K2B4O7 [P-1] | HSEsol | lattice parameter along the a axis 6.455 Å | unit cell dimension b 9.581 Å | unit-cell edge length c 10.345 Å | angle between the b and c axes 89.30 deg | β 77.41 deg | lattice angle γ 78.83 deg
α-terbium | revPBE+D3 (remark: 4f moments left out) | net magnetic moment μ 0.00 μ_B/atom [experiment: saturation moment per atom 9.34 μB (hcp, 0 K)]
wurtzite-stannite copper cadmium germanium sulfide | r²SCAN+D3 | lattice parameter along the a axis 7.656 Å | unit cell dimension b 6.495 Å | unit-cell edge length c 6.261 Å [experiment: a = 7.702, b = 6.549, c = 6.293 Å (orthorhombic wurtzite-like, diffraction, on the paper's own axes)]
rutile chromium dioxide [No. 136] | DFT-r2SCAN | spin moment at the Cr site 1.84 μB
forsterite (magnesium orthosilicate) | DFT-PBE | computed E<sub>g</sub> 4.66 eV [experiment: band gap 8.7 eV (forsterite, 300 K, normal-incidence specular reflectance)]
thorium oxysulfide [No. 129] | B3LYP | formation energy from the elements -3.35 eV/atom
arcanite (potassium sulfate) | r²SCANh | computed minimum direct band gap 7.22 eV
magnesium tantalate [No. 136] | HSEsol | atomic volume 11.2 Å³/atom [experiment: volume 11.38 Å³/atom (diffraction)]
layered LiVO<sub>2</sub> [No. 166] | revPBE | lattice parameter along the a axis 2.895 Å | unit-cell edge length c 15.034 Å [experiment: a = 2.84, c = 14.7 Å (α-NaFeO2 type)]
orthoferrosilite (ferrous metasilicate) | r²SCAN+D3 (remark: D3 may have made this false) | lattice parameter along the a axis 5.223 Å | unit cell dimension b 18.487 Å | unit-cell edge length c 8.997 Å [experiment: a = 5.237, b = 18.418, c = 9.078 Å (297 K, diffraction, on the paper's own axes)]
lillianite Pb<sub>3</sub>Bi<sub>2</sub>S<sub>6</sub> | vdW-DF2 | formation energy from the elements -0.57 eV/atom
olivine lithium nickel phosphate | B3LYP (remark: the highest of several in any direction) | zone-centre longitudinal optic mode frequency 1170 1/cm